Computed values

We ran r2SCAN+D4 on trigonal Cd1 Mg3 S3 Se3 Zn2 (P31m) and found that its lowest zone-center optical phonon frequency (negative if imaginary) is 64.64 cm^-1, its mean electronic dielectric constant ε∞ is 4.927 and its directionally averaged long-wavelength refractive index is 2.220.
When orthorhombic Ag3 Zn1 (Cmmm) is calculated with LDA, the volume per atom is 15.4 A^3/atom.
When trigonal Hf2 S1 Se1 Te2 (P3m1) is calculated with MS2, the N(E) within ~0.4 eV of EF is 0.204 states/eV per atom.
When monoclinic Lu1 O7 Si2 Y1 (C2) is calculated with r2SCAN, the directional harmonic mean hole mass ⟨1/mh*⟩⁻¹ is 2.748 m_0.
When tetragonal Cd3 Mg5 S8 (P-4) is calculated with SevenNet-0 (machine-learned potential), the second-order elastic constant C44 is 28.17 GPa.
We ran PBEsol on tetragonal Ag6 In1 Sn1 (P4/mmm) and found that its N(E) within ~0.2 eV of EF is 0.305 states/eV per atom.
Measurements on unstrained LiOH (P4/nmm) find a highest zone-centre phonon of 3678 cm⁻¹ (powder, infrared absorption). When LiOH (R3m) (-3% uniaxial strain along [0001]) is calculated with PBEsol (remark: without LO-TO splitting), the maximum zone-center phonon frequency (no LO-TO splitting) is 3548 cm^-1.
We ran AM05 on CuAl2 (I4/mmm) and found that its N(E) within ~0.2 eV of EF is 0.350 states/eV per atom and its ⟨vF⟩ is 11.38 10⁵ m/s.
When trigonal Al3 Cu1 Ni1 (P3m1) is calculated with WC, the N(E) within ~0.2 eV of EF is 0.202 states/eV per atom.
We ran PBEsol on PbZrO3 (Amm2) (-0.8% biaxial strain in the (010) plane) and found that its directional harmonic mean hole mass ⟨1/mh*⟩⁻¹ is 0.555 m_0, its E_strained − E_unstrained is 1.462 meV atom⁻¹ and its avg. in-plane stress (+ = tension) is -1.786 GPa.
We ran PET-MAD-S 1.6+D3(BJ) (machine-learned potential) on monoclinic Ge1 O4 Ti1 (P21/c) (-1.5% [100] uniaxial strain) and found that its volume per atom is 9.7 A^3/atom.
When Y2Sc4InN7 (I4mm) is calculated with MACE-MPA-0+D3(BJ) (machine-learned potential), the formation energy per atom is -1.67 eV per atom.
We ran PBE+D3 on trigonal Al1 In2 P3 (P3m1) and found that its calculated E_gap is 1.18 eV.
When Sn2GeSi (P-4m2) is calculated with PBE+D3, the volume per atom is 28.8 A^3/atom.
When monoclinic Al2 Ga1 In2 P5 (Cm) ((010)-plane biaxial strain: -2%) is calculated with WC, the E_strained − E_unstrained is 8.624 meV atom⁻¹ and the avg. in-plane stress (+ = tension) is -3.094 GPa.
We ran PBE on rhombohedral Hf1 O10 Zr4 (R-3m) (at a pressure of 6 GPa) and found that its conduction-band effective mass is 0.86 m_0.
We ran MACE-MPA-0 (machine-learned potential) on tetragonal Ba3 Hf2 O9 Sn1 (P4/mmm) (remark: without LO-TO splitting) and found that its maximum zone-center phonon frequency (no LO-TO splitting) is 706 cm^-1.
We ran SevenNet-l3i5 (machine-learned potential) on orthorhombic Ge1 O6 Zr2 (Immm) and found that its lowest zone-center optical phonon frequency (negative if imaginary) is -244.2 cm^-1.
We ran PBEsol on rhombohedral As1 Ga1 In1 P1 (R3m) ((0001)-plane biaxial strain: +0.5%) and found that its E_strained − E_unstrained is 0.442 meV atom⁻¹ and its avg. in-plane stress (+ = tension) is 0.664 GPa.
We ran r2SCAN+D3(BJ) on monoclinic I4 Zr1 (P2/c) and found that its mean distance between the I site and its first-shell neighbors is 2.880 angstrom.
When trigonal Se2 Te1 Zn3 (P-3m1) is calculated with PBE+D3(BJ), the formation energy per atom is -0.36 eV per atom.
When Si1 Zr1 (Pnma) is measured, the density is 5.6 g/cm³. When orthorhombic Si1 Zr1 (Cmmm) is calculated with PBEsol, the density is 5.661 g/cm^3, the average nearest-neighbor distance is 2.737 angstrom, the length of lattice vector a is 3.877 angstrom, the b-axis lattice constant is 4.672 angstrom, the c is 3.864 angstrom and the minimum distance from Zr to any other atom is 2.737 angstrom.
We ran PBEsol on orthorhombic Ag9 Au1 In2 (Cmmm) and found that its calculated E_gap is 0.00 eV.
When an atomically thin sheet of Bi2 Ge1 S2 Te2 (uniaxial strain εyy = +1.6%, y in-plane and ⊥ shortest lattice vector) is calculated with HSE06 (remark: doubtful), the ionization energy is 5.94 eV.
When CaCu5-type YCu5 (in the unit cell of CaCu5) is calculated with WC, the N(E) within ~0.2 eV of EF is 0.570 states/eV per atom.
We ran PBE on rhombohedral Ag1 Co1 Mo3 Nb3 (R3) ((0001)-plane biaxial strain: -0.75%) and found that its strain along the (0001) plane normal is 0.935 %.
We ran PBEsol on hexagonal Hf1 Zr1 (P-6m2) ((0001)-plane biaxial strain: +2%) and found that its strain along the (0001) plane normal is -1.530 %.
We ran PBE on hexagonal Ti3Sn and found that its volume per atom is 18.2 A^3/atom.
Measurements on Mn3 O4 (spinel) at ambient pressure find a saturation moment per atom of 0.264 μB (4 K). When cubic Mn3 O4 (Fd-3m) (at a pressure of 8 GPa) is calculated with PBEsol, the magnetization M is 0.11 μB per atom.
When monoclinic C1 Ge3 Si4 (Pm) (+2.4% [001] uniaxial strain) is calculated with PBE, the calculated E_gap is 0.00 eV.
When BiNbS2Se2 (P3m1) is calculated with PBE, the N(E) within ~0.2 eV of EF is 0.792 states/eV per atom.
We ran rigid-ion Morse (force field) on Ba7CaSn8O24 (Pm-3m) and found that its Voigt–Reuss–Hill shear modulus is 91.05 GPa, its Young's modulus (Voigt–Reuss–Hill average) is 228.3 GPa, its second-order elastic constant C11 is 269.4 GPa, its second-order elastic constant C12 is 97.04 GPa, its second-order elastic constant C44 is 94.44 GPa and its νH is 0.254.